According to HSE06@PBE, ferroelectric lithium tantalate (uniaxially strained by +2% along [11-20]) has a computed lowest direct band-gap energy E_dir of 5.609 eV. As measured, unstrained LiTaO3 (R3c) has a smallest direct gap of 4.9 eV (298 K).

At the PBE0@PBE level, MgZn3O4 (space group I-42m) (-1.2% biaxial strain in the (001) plane) shows a computed lowest direct band-gap energy E_dir of 3.836 eV. Measurements on MgZn3O4 (alloy, P63mc) find a band gap of 3.83 eV (film, optical absorption).

At the PBE+D3(BJ) level, Ga3AlN4 (space group #156) shows a computed lowest direct band-gap energy E_dir of 2.385 eV. When Ga3AlN4 (alloy, P63mc) is measured, the band gap is 3.95 eV (film, 106 nm, 300 K, spectroscopic ellipsometry).

According to LAK, wurtzite boron arsenide has a computed lowest direct band-gap energy E_dir of 2.634 eV. Experimentally, BAs (F-43m) has a smallest direct gap of 4.12 eV (298 K, ellipsometry).